| Compound | Symmetry | Case | Method | Remark | Result | measured |
|---|---|---|---|---|---|---|
| CaCdC2O6 | P21/c | - | GGA-PBE | doubtful: the cell and its end members may not have kept one structure | mixing energy relative to CaCO$_{3}$ and CdCO$_{3}$ in the Pnma structure -4.359 meV/atom | - |
| monoclinic BiCdO$_{2}$Cl | P2$_{1}$/m, #11 | two-dimensional crystal, 1-layer-thick film | PET-MAD-S 1.6+D3(BJ) (machine-learned potential) | - | energy of cleavage 0.96 J/m2 | - |
| 1T-TiLiS$_{2}$ | P$\bar{3}$m1, #164 | - | GGA-PBEsol | - | atomic volume 15.4 Å³ per atom | volume 16.03 Å³/atom (diffraction) |
| Ga$_{3}$Te$_{2}$Se | - | neutral antisite Ga on the Te sublattice (site 1 of 4) in a sheet, 36-atom supercell, elemental reference states | MACE-MPA-0+D3(BJ) (machine-learned potential) | - | energy of formation 1.76 eV | - |